Within PBEsol, rhombohedral Mg2S7Zn5 (R3m, No. 160) (remark: without LO-TO splitting) is found to have an ω_max(Γ) of 406 cm⁻¹.

tetragonal Cu4La2P3 (I-4m2, No. 119) was studied in r²SCAN (remark: without LO-TO splitting), where its ω_max(Γ) equals 356 cm⁻¹.

Within optB86b-vdW, tetragonal ordered K0.5Na0.5AlGe (P4mm, No. 99) (remark: without LO-TO splitting) is found to have an ω_max(Γ) of 315 cm⁻¹.

CuScTe2 (P-4m2) was studied in rev-vdW-DF2 (remark: without LO-TO splitting), where its ω_max(Γ) equals 267 cm⁻¹.

Within SevenNet-0 (machine-learned potential), hexagonal ordered Cs2.5K0.5Bi (P-6m2, No. 187) (remark: without LO-TO splitting) is found to have an ω_max(Γ) of 89 cm⁻¹.

orthorhombic Hg3Ni6TaV2 (Cmmm, No. 65) was studied in PBEsol (remark: without LO-TO splitting), where its ω_max(Γ) equals 285 cm⁻¹.

Within PBEsol, orthorhombic Co2MgO3 (Cmmm, No. 65) (remark: without LO-TO splitting) is found to have an ω_max(Γ) of 683 cm⁻¹.

orthorhombic CuNiPdSn (Pmmm, No. 47) was studied in LDA (remark: without LO-TO splitting), where its ω_max(Γ) equals 242 cm⁻¹.

rhombohedral Ag3Pt4 (R3, No. 146) was studied in PET-OMAD-S (machine-learned potential) (remark: without LO-TO splitting), where its ω_max(Γ) equals 191 cm⁻¹.

tetragonal Ag5AsSc (P4/mmm, No. 123) was studied in PBEsol (remark: without LO-TO splitting), where its ω_max(Γ) equals 215 cm⁻¹.

tetragonal cesium uranate (I4/mmm, No. 139) was studied in r2SCAN+D3(BJ) (remark: without LO-TO splitting), where its ω_max(Γ) equals 670 cm⁻¹.

Within r²SCAN, trigonal AlGeHSr (P3m1, No. 156) (+2% biaxial strain in the (10-10) plane) (remark: without LO-TO splitting) is found to have an ω_max(Γ) of 1289 cm⁻¹. In the lab, unstrained AlGeHSr (P3m1) shows a highest zone-centre phonon of 1220 cm⁻¹ (powder, FT-IR absorption in a KBr pellet).

orthorhombic chlorine (Cmce, No. 64) (at 3 GPa) was studied in PET-OMat-S+D3(BJ) (machine-learned potential) (remark: without LO-TO splitting), where its ω_max(Γ) equals 467 cm⁻¹. When Cl (Cmce) at ambient pressure is measured, the highest zone-centre phonon is 539 cm⁻¹ (Raman spectroscopy).

tetragonal Bi2CdSn (P4/mmm, No. 123) was studied in PET-OMat-S (machine-learned potential) (remark: without LO-TO splitting), where its ω_max(Γ) equals 74 cm⁻¹.

trigonal Hg4S3Te3Zn2 (P3m1, No. 156) was studied in PBEsol (remark: without LO-TO splitting), where its ω_max(Γ) equals 309 cm⁻¹.

orthorhombic Cu4GaY (Cmmm, No. 65) was studied in PET-OMat-S (machine-learned potential) (remark: without LO-TO splitting), where its ω_max(Γ) equals 262 cm⁻¹.

Within BEEF-vdW, cubic Co3CuO (Pm-3m, No. 221) (remark: without LO-TO splitting) is found to have an ω_max(Γ) of 530 cm⁻¹.

orthorhombic ordered SrLaSb0.75As0.25 (Amm2, No. 38) was studied in MACE-MPA-0 (machine-learned potential) (remark: without LO-TO splitting), where its ω_max(Γ) equals 118 cm⁻¹.

Within PBEsol, orthorhombic ordered Hg0.25Zn0.75Se0.25Te0.75 (Amm2, No. 38) (remark: without LO-TO splitting) is found to have an ω_max(Γ) of 184 cm⁻¹.

Within r²SCAN, AgSbS2 (P4mm) (remark: without LO-TO splitting) is found to have an ω_max(Γ) of 351 cm⁻¹.

Within MACE-MPA-0 (machine-learned potential), rhombohedral MgPb3SnTe5 (R3m, No. 160) (remark: without LO-TO splitting) is found to have an ω_max(Γ) of 199 cm⁻¹.

Within MACE-MPA-0 (machine-learned potential), tetragonal Cu5Ir (P4/mmm, No. 123) (remark: without LO-TO splitting) is found to have an ω_max(Γ) of 228 cm⁻¹.

Within PET-OMat-S (machine-learned potential), Ti3VO8 (Pm) (remark: without LO-TO splitting) is found to have an ω_max(Γ) of 1002 cm⁻¹.

Pd3Mg7 (Im-3m) was studied in PET-OMat-S (machine-learned potential) (remark: without LO-TO splitting), where its ω_max(Γ) equals 284 cm⁻¹.